DFT-PBEsol gives FeCo3 in Pmm2 a calculated energy gap of 0.00 eV. HSE06@PBE gives MgZn₅Se₆ in Cm a calculated lowest direct band-gap energy E_dir of 2.280 eV. DFT-PBE predicts that elpasolite Cs₂NaYF₆ (remark: without LO-TO splitting) has an ω_max(Γ) of 448 cm^-1. Experimentally, it has a highest zone-centre phonon of 468 cm⁻¹. DFT-PBEsol gives Pb₄FeRuTa₂O₁₂ in I4/mmm a cell parameter a of 5.631 Å, a cell length c of 16.06 Å, a mass density of 10.04 g/cm^3 and an average nearest-neighbour interatomic distance of 2.114 Å. SevenNet-0 (machine-learned potential) predicts that hcp Co in P6₃/mmc (under biaxial strain of +2.4% in the (0001) plane) has a minimum optical phonon frequency ω_min at the Γ point (imaginary modes negative) of 130.5 cm^-1. DFT-PBEsol gives In₂Al₂S₃Se in Pm (+1.5% equibiaxial strain in (010), other strain components zero) a directionally averaged hole effective mass (harmonic mean) of 0.574 m0, an E_strained − E_unstrained of 3.073 meV per atom and a mean in-plane stress (negative in compression) of 1.463 GPa. GW (G₀W₀@PBE) predicts that Na4SSe in P4/mmm (+2% biaxial strain in the (001) plane) has a calculated lowest direct band-gap energy E_dir of 3.787 eV. DFT-PBEsol predicts that Hf3N4 in I-43d (remark: without LO-TO splitting) has an ω_max(Γ) of 797 cm^-1. DFT-PBEsol predicts that HgCr2S4 in Fd-3m (-3% uniaxial strain along [110]) (remark: doubtful: the k-mesh, or the interpolation on it, may be too coarse) has a magnetic moment of 0.85 Bohr magnetons per atom. In the lab, unstrained HgCr2S4 (spinel, Fd-3m) shows a saturation moment per atom of 0.78 μB (in a saturating field, metamagnetic, spiral order in zero field). DFT-PBE predicts that NaH2AlCO5 in Imma (+2% uniaxial strain along [001]) has a calculated lowest direct band-gap energy E_dir of 5.154 eV. DFT-PBE gives Zn2SnSiO6 in R3 a directionally averaged hole effective mass (harmonic mean) of 2.172 m0, a G_H of 34.08 GPa, an isotropic Young's modulus in the Voigt–Reuss–Hill (VRH) scheme of 93.59 GPa, an elastic modulus C11 of 295.6 GPa and an elastic modulus C12 of 118.0 GPa. HSEsol gives Mg₂Hg₂Se₃Te in Pm a calculated energy gap of 0.91 eV. HSE06@PBE predicts that Sn₃Si₇ in Imm2 (remark: doubtful: the step to a band edge, which was taken from another method's bands, may not hold here) has a calculated energy gap of 0.82 eV. Tersoff (force field) predicts that GeSi₉ in R3m has a G_H of 52.66 GPa, an isotropic Young's modulus in the Voigt–Reuss–Hill (VRH) scheme of 133.4 GPa, an elastic modulus C11 of 176.5 GPa, an elastic modulus C12 of 60.71 GPa, an elastic modulus C13 of 49.28 GPa and an elastic modulus C33 of 187.1 GPa. GFN1-xTB (tight binding) gives Si₂C₃ in I4̄m2 (uniaxial strain ε = +1.2% along [001]) a directionally averaged hole effective mass (harmonic mean) of 0.978 m0, an E_strained − E_unstrained of 1.416 meV per atom and a uniaxial tensile stress (negative in compression) of 3.819 GPa. DFT (LDA) gives hexagonal WO3 in P6/mmm an average volume per atom of 14.8 Å^3/atom. In experiments on it, the volume is 14.99 Å³/atom (diffraction). DFT-r2SCAN predicts that Ti₂Nb₂Co₅Ni in P4/mmm has a magnetic moment of 0.55 Bohr magnetons per atom. rVV10 gives AlB₂Sb₃ in P3m1 a ΔH_f of 0.55 eV/atom. PET-OMat-S+D3(BJ) (machine-learned potential) gives MoSeTe in R3m an elastic modulus C44 of 18.56 GPa. PET-OMat-S (machine-learned potential) gives PdCo2Ni in P21/m a G_H of 83.24 GPa, an isotropic Young's modulus in the Voigt–Reuss–Hill (VRH) scheme of 216.9 GPa, a Voigt-Reuss-Hill Poisson ratio ν_VRH of 0.303, a longitudinal wave velocity of the polycrystalline aggregate of 5.497 km/s, a polycrystalline shear wave velocity of 2.924 km/s and a Debye characteristic temperature from elastic data of 424.1 K. DFT-PBEsol gives Sn₂GeSiO₈ in Cmm2 (under biaxial strain of -2.4% in the (010) plane) a cell parameter a of 6.254 Å, a lattice parameter b of 6.483 Å, a cell length c of 5.883 Å, a mass density of 6.491 g/cm^3, an average nearest-neighbour interatomic distance of 1.850 Å and a shortest Si nearest-neighbour distance of 1.759 Å. DFT-PBEsol gives Mg2Cd3Zn3O8 in P3m1 (+2.4% biaxial strain in the (11-20) plane) an out-of-plane strain normal to (112̄0) of -2.710 %. DFT-r2SCAN gives TiMoN2 in P-6 (+1% uniaxial strain along [11-20]) an E_strained − E_unstrained of 1.152 meV per atom and a uniaxial tensile stress (negative in compression) of 3.730 GPa. MACE-MPA-0 (machine-learned potential) gives CuIn₂SnO₆ in P6̄m2 an average volume per atom of 12.9 Å^3/atom.